Task: estimate the GGA-PBEsol result for cubic MgLa2S4 (magnesium lanthanum sulfide) (Fd-3m).
Answer: lowest optical phonon at the zone centre (negative if imaginary) 23.42 cm⁻¹, mean electronic relative permittivity 5.511, long-wavelength refractive index (mean over directions) 2.348 and birefringence (extraordinary less ordinary index) 0.000

Q: What does r²SCAN+D3(BJ) give for monoclinic InGa5S6 (indium gallium sulfide) (Cm)?
A: The formation energy is -0.80 eV per atom.

Task: estimate the GGA-PBEsol result for rhombohedral Nb2Si3C3Sn2 (R3m) (remark: doubtful: it includes the strain energy of another functional's geometry).
Answer: formation energy 0.40 eV per atom

Task: estimate the AM05 result for tetragonal HfO2 (hafnium oxide) (P42/nmc).
Answer: calculated smallest direct gap 4.710 eV
In the lab, HfO2 (phase not stated) shows a smallest direct gap of 5.9 eV.

Task: estimate the DFT-LDA result for hexagonal CrP (chromium phosphide) (P63/mmc).
Answer: formation energy -0.63 eV per atom
In the lab, CrP (Pnma) shows a formation enthalpy of -124 kJ/mol (give or take 0.044, at 298 K, by chemical transport).

Task: estimate the GGA-PBEsol result for trigonal ScIn3O6 (scandium indium oxide) (P-3m1) (remark: doubtful).
Answer: hole mass (harmonic mean over directions) 2.453 m_e

Q: What does SevenNet-0 (machine-learned potential) give for rhombohedral ScCdInO4 (scandium cadmium indium oxide) (R3m)?
A: The shear modulus (Hill average) is 34.02 GPa, the Young's modulus (Hill average) is 94.13 GPa, the elastic constant C11 is 196.4 GPa, the elastic constant C12 is 129.3 GPa, the elastic constant C13 is 90.27 GPa and the elastic constant C33 is 202.8 GPa.

Task: estimate the r²SCAN result for rock-salt TiN (Fm-3m).
Answer: density of states within about 0.2 eV of the Fermi level 0.375 states/eV per atom and mean Fermi velocity 7.853 10⁵ m/s

Q: What does GGA-PBEsol give for trigonal intermetallic Ru2IrNi (P3m1)?
A: The calculated band gap is 0.00 eV.

Q: What does GGA-PBEsol give for C15 HfW2 (Fd-3m)?
A: The volume is 17.9 Å³ per atom.
When it is measured, the volume is 18.23 Å³/atom (diffraction).

Q: What does HSE give for tetragonal Sr2HfPbO6 (strontium hafnium lead oxide) (P4/mmm)?
A: The calculated band gap is 1.70 eV.

Task: estimate the EAM (force field) result for hcp Fe (P63/mmc) (ε_[11-20] = -1.5%, uniaxial) (remark: without LO-TO splitting).
Answer: highest zone-center phonon frequency 261 cm⁻¹

Q: What does HSE give for a sheet of InOCl (-1.2% biaxial strain in its plane)?
A: The calculated band gap is 4.06 eV.

Q: What does r²SCAN give for triclinic V4Fe2O9F3 (P1)?
A: The net magnetic moment is 0.39 μB per atom.

Task: estimate the rev-vdW-DF2 result for 2H-NbS2 (P63/mmc) (at 4 GPa).
Answer: density of states within about 0.2 eV of the Fermi level 0.867 states/eV per atom

Task: estimate the GW (G₀W₀@PBE) result for zinc-blende ZnS (F-43m) (ε_[111] = -1%, uniaxial).
Answer: calculated smallest direct gap 3.315 eV
Measurements on unstrained ZnS (sphalerite, F-43m) find a band gap of 3.6 eV (at Γ).

Q: What does GGA-PBEsol give for rhombohedral ordered W0.5Mo0.5 (R-3m) (external pressure of 3 GPa)?
A: The change in volume is -1.048 %.

Q: What does r²SCAN give for monoclinic SiPS3 (Pc)?
A: The hole mass (harmonic mean over directions) is 1.673 m_e.

Q: What does DFT-LDA give for tetragonal Pb2MgMoO6 (lead magnesium molybdenum oxide) (I4/m) ((001)-plane biaxial strain: -2%)?
A: The energy relative to the unstrained cell is 6.658 meV/atom and the mean in-plane stress, positive in tension is -4.488 GPa.

Q: What does DFT-LDA give for MnP-type WP (Pnma) (ε_[100] = -0.5%, uniaxial)?
A: The density of states within about 0.2 eV of the Fermi level is 0.416 states/eV per atom.

Task: estimate the PBE+U result for orthorhombic NaNiGeO4 (P212121).
Answer: net magnetic moment 0.00 μB per atom

Q: What does B3LYP give for zinc-blende SiGe (F-43m)?
A: The calculated smallest direct gap is 2.967 eV.

Q: What does MACE-MPA-0 (machine-learned potential) give for LuYSc2O6 (P4/mmm)?
A: The formation energy is -3.14 eV per atom.

Task: estimate the DFT-LDA result for hexagonal Ba2Hf2P3Br3 (P-6m2) (remark: doubtful: it includes the strain energy of another functional's geometry).
Answer: formation energy -1.35 eV per atom